First-principles data

At the MACE-MPA-0 (machine-learned potential) level, Nb3Ru4Cu (I4/mmm) (remark: without LO-TO splitting) shows a top zone-centre optical mode of 234 cm⁻¹.
At the GGA-PBEsol level, ordered Sn0.5Ge1.5C (Cm) shows a B0 of 93 GPa.
At the GGA-PBEsol level, Ta2Pb (I4/mmm) shows a ΔEf of 0.30 eV per atom.
At the DFT-LDA level, TaW2CN2 (Cm) shows a volume per atom of 10.1 Å³ per atom.
According to HSE03, ScHf3Ti2 (Amm2) has a B0 of 101 GPa.
At the HSE level, Li4CuNI2 (Immm) shows a theoretical bandgap energy of 2.48 eV.
According to r2SCAN+SOC, BaIn2 (P6_3/mmc) has a ΔEf of -0.64 eV per atom.
According to SCAN+rVV10, CaPbCdO2Cl2 (Cm) has an electron effective mass of 0.87 m_0.
According to DFT-LDA, La2Ag2ZnHgGa4 (C222) has a volume per atom of 19.9 Å³ per atom.
At the SCAN+rVV10 level, HfZrRu2Sb2 (P-4m2) shows a volume per atom of 20.4 Å³ per atom.
At the HSE level, Zr3V3C5N (P4/mmm) (remark: doubtful) shows a ΔEf of -0.70 eV per atom.
According to r²SCAN, ScCuMnGe2 (I-4m2) (on the lattice of YCuMnGe2) has a mean density of states in a window of roughly ±0.2 eV centred on EF of 0.454 states/eV per atom, a spin polarization ratio near the Fermi energy of -34.75 % and a highest spin magnetic moment among all atomic sites of 3.684 μB.
According to rVV10, Ag2HfBr6 (P-31m) (remark: doubtful) has a hole eff. mass (directional harmonic avg.) of 1.188 m_0.
At the SG4 level, Rb2LiAgThO4 (Cm) shows an elastic Debye temperature θD of 241.7 K.
According to PBEsol+DMFT, Sr2MoWO6 (P-1) has a largest long-lived d-shell local moment in the paramagnetic state of 1.111 μB, a largest instantaneous d-shell magnetic moment of 1.979 μB and a m*/m_band of 2.197.
At the HLE17 level, Fe2PtPd (P4/mmm) (+2.4% biaxial strain in the (001) plane, other dimensions held) shows a mean density of states in a window of roughly ±0.2 eV centred on EF of 0.857 states/eV per atom, an average Fermi velocity of 3.635 10⁵ m/s, a spin polarization ratio near the Fermi energy of -75.99 % and a highest spin magnetic moment among all atomic sites of 3.195 μB.
According to WC, ordered Mg0.75Hg0.25S (Cmmm) (+5.4% shear deformation between [100] and [010]) (remark: doubtful: the gap is so narrow that the bands may be crossed or inverted) has a theoretical bandgap energy of 0.14 eV.
At the r²SCAN level, Ba2Zn4Al2SiGe (Amm2) (-2.25% uniaxial strain along [001]) shows a theoretical bandgap energy of 0.00 eV.
At the r²SCAN level, ScIn2AlN4 (P2/m) shows an a of 5.489 Å, a cell length b of 3.180 Å, a cell parameter along the c axis of 5.495 Å, a calculated density of 6.563 g/cm^3, a mean nearest-neighbour (NN) spacing of 2.192 Å and an angle between the a and c axes of the conventional cell of 109.4 °.
According to optB88-vdW, LaPt4Al3 (R-3m) has a ΔEf of -1.12 eV per atom.
According to optB88-vdW+SOC, CrPt3 (Pm-3m) (in the CrAu3 lattice) has a mean density of states in a window of roughly ±0.2 eV centred on EF of 1.544 states/eV per atom, a highest spin magnetic moment among all atomic sites of 3.061 μB and a highest atom-resolved orbital moment mL in absolute value of 0.191 μB. Experimentally, unstrained CrPt3 (Pm-3m) has an ordered moment of 2.88 μB (for Cr, polarized neutron diffraction).
At the r2SCAN-L level, GaAuBi2 (R3m) shows a mean density of states in a window of roughly ±0.2 eV centred on EF of 0.541 states/eV per atom and an average Fermi velocity of 5.607 10⁵ m/s.
At the MS-B86bl level, TiSiO4 (I-4) (remark: doubtful) shows a hole eff. mass (directional harmonic avg.) of 1.677 m_0.
At the HSE level, ordered Mo0.75W0.25O3 (P1) shows a ΔEf of -1.93 eV per atom.
According to DFT-LDA, CuAl3P2Se2 (P-4m2) (remark: without LO-TO splitting) has a top zone-centre optical mode of 452 cm⁻¹.
According to BEEF-vdW, AgMgAsS4 (I-4) has an electron effective mass of 0.32 m_0.
According to HISS, TiNbSi4C6 (Pmm2) has a volume per atom of 11.2 Å³ per atom.
At the DFT-LDA level, ZrSn2Se4Te2 (P3m1) (biaxial ε∥ = +1.5%, (0001) plane) shows a mean density of states in a window of roughly ±0.2 eV centred on EF of 0.184 states/eV per atom, a ΔE vs. the undeformed cell of 3.738 meV atom⁻¹ and a mean in-plane stress (negative in compression) of 1.407 GPa.
According to r2SCAN+D3(BJ), Ga2AlAs2P (Cm) has a hole eff. mass (directional harmonic avg.) of 0.261 m_0.
According to GLLB-SC, MgBeSi2As4 (I-4) has a hole eff. mass (directional harmonic avg.) of 0.284 m_0.
At the mBEEF level, Fe8Ga (I4/mmm) shows a net magnetic moment μ of 2.30 μB per atom.
According to r²SCAN, Sr4Cd4SiGe3 (I4mm) has a lowest zone-center optical phonon frequency (negative if imaginary) of 66.31 cm⁻¹.